First-principles data

1. HfTl<sub>2</sub>Se<sub>3</sub> in P2<sub>1</sub>/m, sheet, number of layers: 2: rVV10 E<sub>vac</sub> − E<sub>CBM</sub> 3.28 eV
2. Al<sub>4</sub>Mo<sub>11</sub>Nb in Amm2, Vac<sub>Mo</sub><sup>0</sup> (site 5 of 6), 32-atom supercell, referenced to the pure elements: r²SCAN+SOC (remark: doubtful: it includes the strain energy of another functional's geometry) ΔE<sub>f</sub> 3.88 eV
3. InTlK<sub>2</sub>O<sub>4</sub> in P2/m, Zn<sub>In</sub>, 1 out of 4: r²SCAN+rVV10 energy of substitution 2.98 eV
4. A15 PdV<sub>3</sub>, Ca<sub>V</sub>, 4.17% Ca substitution: r2SCAN meta-GGA near-Fermi-level density of states (DOS, window half-width ≈ 0.4 eV) 1.166 states/eV per atom
5. GaAl<sub>2</sub>Zn<sub>3</sub>Au<sub>6</sub>Sr<sub>3</sub> in F222: PET-OMat-S (machine-learned potential) polycrystalline shear wave velocity 1.254 km s⁻¹, Debye temperature Θ<sub>D</sub> from the average sound velocity 150.5 K
6. La<sub>2</sub>MgBaO<sub>5</sub> in Immm, Cs<sub>Ba</sub>, 1 out of 5: PET-OMAD-S (machine-learned potential) energy of substitution 2.71 eV
7. InHf<sub>4</sub>C<sub>2</sub>As in P-6m2, (11-20) facet, 8.3 Å thick layer: DFT-LDA (remark: doubtful: it includes the strain energy of another functional's geometry) surface energy γ 2.47 J/m2
8. Pd<sub>2</sub>HfSr in P4/mmm, (110) facet, 7.2 Å thick layer: DFT (PBEsol) E<sub>vac</sub> − E<sub>F</sub> 3.02 eV
9. TiZrHfTe<sub>6</sub> in Cm, sheet, 1L: r²SCAN+D3(BJ) cleavage energy 0.38 J/m2
10. ordered TiV<sub>4</sub>Ge<sub>0.5</sub>Si<sub>2.5</sub> in P1, Ti<sub>V</sub><sup>0</sup> (site 4 of 4), 32-atom supercell, referenced to the pure elements: r2SCAN meta-GGA ΔE<sub>f</sub> -0.27 eV
11. Cu<sub>4</sub>MgP<sub>2</sub> in P4<sub>2</sub>/mnm: DFT (PBEsol) min. optical phonon freq. at Γ (imag. as negative) 82.60 cm⁻¹
12. LaCaN<sub>4</sub> in C2, Vac<sub>N</sub><sup>0</sup> (site 1 of 2), 24-atom supercell: r2SCAN meta-GGA average outward displacement of the defect's nearest neighbors -0.508 Å, largest host-atom relaxation distance 0.522 Å
13. Ga<sub>5</sub>Sc<sub>4</sub>Ca in P4/mmm, (110) facet, 9.5 Å thick layer: DFT-LDA (remark: doubtful: it includes the strain energy of another functional's geometry) surface energy γ 1.31 J/m2
14. Y3PdAl3Si2 in P-62m: DFT (PBEsol) K<sub>0</sub> 102 GPa
15. In<sub>5</sub>AgMg<sub>4</sub> in P4/mmm, (110) facet, 9.1 Å thick layer: HSE06 hybrid DFT (remark: doubtful: it includes the strain energy of another functional's geometry) surface energy γ 0.63 J/m2
16. Rh8Al in I4/mmm, neutral Rh vacancy (next to 1 Al and 11 Rh), 27-atom cell: DFT (PBEsol) near-Fermi-level density of states (DOS, window half-width ≈ 0.4 eV) 1.409 states/eV per atom
17. TaO<sub>2</sub>F in Imma, Vac<sub>Ta</sub><sup>0</sup>, 32-atom supercell: DD-RSH-CAM theoretical width of the largest electronic gap close to E<sub>F</sub> 2.604 eV, theoretical occupied-unoccupied gap 0.629 eV, total magnetic moment per cell 3 μ_B, largest atomic spin magnetic moment 0.684 μ_B; vs experiment: undoped TaO2F (perovskite-type with empty A site, Pm-3m): band gap = 4.1 eV (powder, diffuse reflectance)
18. MgTe2 in Pnnm, (010) surface, 10.6 Å film: HSE06 hybrid DFT E<sub>vac</sub> − E<sub>CBM</sub> 3.77 eV
19. CsMnCrF6 in P312: TPSSh theoretical width of the largest electronic gap close to E<sub>F</sub> 3.628 eV, theoretical occupied-unoccupied gap 3.628 eV, largest atomic spin magnetic moment 4.635 μ_B
20. Ra2Bi3SbO12 in C2: r2SCAN meta-GGA calculated density 7.234 g/cc, avg. NN distance r<sub>NN</sub> 2.148 Å, unit-cell parameter a 13.16 Å, lattice constant b 9.643 Å, cell length c 5.558 Å, ∠(a, c) of the conventional cell 115.0 deg
21. zero-dimensional perovskite Cs4PbBr6 in R-3c, In substituting for Pb, 1 in 4: DFT (PBEsol) energy of substitution 0.90 eV
22. InAuNiSn in C2/m, (010) surface, 10.3 Å film: HSE06 hybrid DFT (remark: doubtful: it includes the strain energy of another functional's geometry) surface energy γ 0.99 J/m2
23. CoMnTe<sub>2</sub> in P-4m2, sheet, number of layers: 2: HSE06 hybrid DFT (remark: doubtful) E<sub>vac</sub> − E<sub>CBM</sub> 4.62 eV
24. ordered K<sub>2</sub>Mg<sub>0.5</sub>Cd<sub>0.5</sub>Sn in P-6m2: DFT (PBEsol) K<sub>0</sub> 14 GPa